Calculated properties

Experiment gives MgO (Fm-3m) a static permittivity of 9.7 (298 K). Within DFT-LDA, h-MgO (space group P63/mmc) (started as wurtzite) is found to have a static dielectric constant κ of 6.7. Zn$_{5}$S$_{4}$Se (space group R3m) was studied in PET-MAD-S 1.6 (machine-learned potential), where its cell volume per atom equals 20.2 Å3/atom. In experiments on PbS (Fm-3m) at ambient pressure, the Young's modulus is 70.2 GPa (300 K, ultrasonic pulse-echo), the C44 is 24.8 GPa (300 K) and the Poisson's ratio is 0.27 (polycrystal). In experiments on PbS (galena, Fm-3m) at ambient pressure, the shear modulus is 32.6 GPa, the C11 is 127 GPa (single crystal, 298 K) and the C12 is 29.8 GPa (single crystal, 298 K). rock-salt PbS (space group Fm$\bar{3}$m) (4 GPa) was studied in DFT (PBEsol), where its VRH shear modulus G equals 35.99 GPa, its aggregate Young's modulus Y (VRH) equals 93.33 GPa, its c$_{11}$ equals 192.2 GPa, its c$_{12}$ equals 18.69 GPa, its c$_{44}$ equals 18.06 GPa and its polycrystalline Poisson's ratio ν (Hill average) equals 0.297. Within r2SCAN meta-GGA, Si$_{8}$C$_{7}$Ge (space group Pm) (+2.4% uniaxial deformation along [001], cell otherwise fixed) is found to have a density of states N(E) averaged over approximately E$_{F}$ ± 0.4 eV of 0.068 states/eV per atom and a uniaxial stress (tension positive) of 9.929 GPa. Al4Se3S (space group P3m1) (-1.5% biaxial strain in the (0001) plane) was studied in PBE+D3(BJ), where its lowest zone-centre optic mode frequency (negative when imaginary) equals 22.85 cm⁻¹. A two-dimensional (2D) nanosheet of Ge2SbAlS5 (+1.6% equibiaxial in-plane strain) was studied in GLLB-SC, where its calculated minimum direct band gap equals 1.189 eV. TiSi4C5 (space group R3m) was studied in DFT (PBEsol), where its enthalpy of formation equals -0.19 eV/atom. Within HSE06 hybrid DFT, Cd2SeTe (space group P3m1) (+1.5% biaxial strain in the (0001) plane) is found to have a calculated band gap of 1.06 eV. NaMgBO$_{3}$ (space group C2/c) ([100] axis strained uniaxially by -0.5%) was studied in HSE06@PBE, where its calculated minimum direct band gap equals 5.382 eV. W3Ni2Al4 (space group C222) (at 5 GPa) was studied in EAM (force field), where its cell volume per atom equals 15.4 Å3/atom. Within DFT (PBEsol), CuAu-ordered AlGaN$_{2}$ (space group P$\bar{4}$m2) ((001) biaxial strain, ε = +1%) is found to have a lowest zone-centre optic mode frequency (negative when imaginary) of 254.3 cm⁻¹. Experimentally, Zn2La (Imma) has a formation enthalpy of -101 kJ/mol (give or take 0.061, at 298 K, by solution calorimetry in tin). Zn$_{2}$La (space group Fd$\bar{3}$m) was studied in PET-OMAD-S (machine-learned potential), where its enthalpy of formation equals -0.35 eV/atom.